Computed values

* AlN in P63/mmc: LDA volume 14.4 Å3/atom [experiment: AlN (P63mc): volume 10.43 Å³/atom (diffraction)]
* NaNbO3 in R3m: PBEsol volume 12.4 Å3/atom [experiment: NaNbO3 (Pbcm): volume 11.88 Å³/atom (diffraction)]
* W3MoS7Se in P3m1, ε_[1-100] = -1%, uniaxial: PBE+D3(BJ) volume 17.5 Å3/atom
* 2H-WSe2, +3% (0001) biaxial strain: PBE+D3(BJ) volume 20.8 Å3/atom [experiment: unstrained WSe2 (P63/mmc): volume 20.26 Å³/atom (diffraction)]